DFT results

Tl<sub>3</sub>CeBr<sub>7</sub> [Cm]
functional: r2SCAN+rVV10
distance between the nearest cerium and bromine atoms: 2.79 Å
distance between the nearest thallium and bromine atoms: 3.07 Å

BaIr<sub>2</sub>Cu [R3m]
functional: r²SCAN
perceptual lightness L*: 72
CIE a*: 0.00
CIE 1976 b* coordinate: 0.00
C*<sub>ab</sub>: 0.00

Sc<sub>3</sub>Ru<sub>3</sub>GeSi<sub>2</sub> [P-62m], 99Ru Mössbauer spectrum
functional: r²SCAN
δ(Ru) relative to metallic Ru: -0.34 mm/s
Ru quadrupole coupling constant: 0.72 mm/s
V<sub>zz</sub> at the Ru nucleus: 9.34 ×10²¹ V/m²
EFG asymmetry parameter η at the Ru site: 0.43

FrNaH<sub>2</sub> [P4/nmm]
functional: r²SCAN
V<sub>zz</sub> at the Fr nucleus: 9.31 ×10²¹ V/m²
EFG asymmetry parameter η at the Fr site: 0.00
V<sub>zz</sub> at the Na nucleus: 0.29 ×10²¹ V/m²
EFG asymmetry parameter η at the Na site: 0.00
Na quadrupolar coupling magnitude: 0.719 MHz
highest-frequency Na NQR line: 0.360 MHz

PdIrTe<sub>4</sub> [P2/m]
functional: r2SCAN+rVV10
shear elastic modulus: 30.9 GPa
Young's modulus E: 79.1 GPa
Poisson ratio (ν): 0.28
D<sub>calc</sub>: 9.12 g/cm³
bulk modulus (K): 55.5 GPa
universal anisotropy index (5G_V/G<sub>R</sub> + K<sub>V</sub>/K<sub>R</sub> − 6): 1.1

NaCu2TaSe4 [P-42m]
functional: HSE
calculated E<sub>g</sub>^dir: 2.88 eV
calculated electronic band gap E<sub>g</sub> with SOC included: 2.43 eV
calculated minimum direct band gap with spin-orbit coupling: 2.86 eV

BaRhAsF [P4/nmm]
functional: r²SCAN
intensity reflection coefficient at 450 nm: 30 %
intensity reflection coefficient at 550 nm: 38 %
intensity reflection coefficient at 633 nm: 32 %
intensity reflection coefficient at 650 nm: 30 %

Ag<sub>2</sub>BiO<sub>3</sub> [Pnna]
functional: r²SCAN
occupation n_2p per O atom: 5.0
centre of gravity of the occupied O 2p states with respect to the Fermi energy: -3.73 eV

Tl2ScSbTe4 [P2/m]
functional: r2SCAN+rVV10
electron effective mass m*: 0.30 m₀

CsRb<sub>2</sub>V<sub>3</sub>F<sub>12</sub> [P-1]
functional: r2SCAN+U
E<sub>VBM</sub> − E<sub>VBM</sub>(opposite spin): 3.06 eV
conduction band edge splitting ΔE<sub>c</sub> between spin channels: 1.23 eV

Hf3Zr3MnBi2 [P-62m]
functional: r²SCAN
V<sub>zz</sub> at the Hf nucleus: -6.43 ×10²¹ V/m²
EFG asymmetry parameter η at the Hf site: 0.22
Hf quadrupolar coupling magnitude: 524 MHz
highest-frequency Hf NQR line: 112 MHz
V<sub>zz</sub> at the Zr nucleus: -7.32 ×10²¹ V/m²
EFG asymmetry parameter η at the Zr site: 0.65

ZrRhGa [P6<sub>3</sub>/mmc]
functional: r²SCAN
occupation n_4d per Zr atom: 3.0
centre of gravity of the occupied Zr 4d states with respect to the Fermi energy: -2.37 eV
occupation n_4d per Rh atom: 8.3
centre of gravity of the occupied Rh 4d states with respect to the Fermi energy: -2.68 eV
occupation n_4s per Ga atom: 1.1
centre of gravity of the occupied Ga 4s states with respect to the Fermi energy: -7.17 eV

Ba<sub>7</sub>At<sub>2</sub>Cl<sub>12</sub> [P-6]
functional: r2SCAN+rVV10
occupation n_5p per Ba atom: 6.0
VBM-referenced center of mass of the occupied Ba 5p partial DOS: -11.33 eV
occupation n_6p per At atom: 5.7
VBM-referenced center of mass of the occupied At 6p partial DOS: -0.44 eV
occupation n_3p per Cl atom: 5.8
VBM-referenced center of mass of the occupied Cl 3p partial DOS: -1.97 eV

Ca2SiO4 [P21/m]
functional: r²SCAN
incompressibility: 80 GPa
expt.: Ca2SiO4 (P21/c): bulk modulus = 103 GPa (powder)

InB<sub>5</sub>O<sub>8</sub>(OH)<sub>2</sub> [C2]
functional: r²SCAN
hole mass 25° off [101]: 7.5 m₀
hole mass 12° off [10−1]: 8.1 m₀
m<sub>h</sub>* along b: 8.7 m₀

Hf<sub>6</sub>CrSi<sub>2</sub> [P-62m]
functional: r²SCAN
V<sub>zz</sub> at the Cr nucleus: 4.90 ×10²¹ V/m²
EFG asymmetry parameter η at the Cr site: 0.03
Cr quadrupolar coupling magnitude: 17.8 MHz
highest-frequency Cr NQR line: 8.88 MHz
V<sub>zz</sub> at the Si nucleus: 1.43 ×10²¹ V/m²
EFG asymmetry parameter η at the Si site: 0.06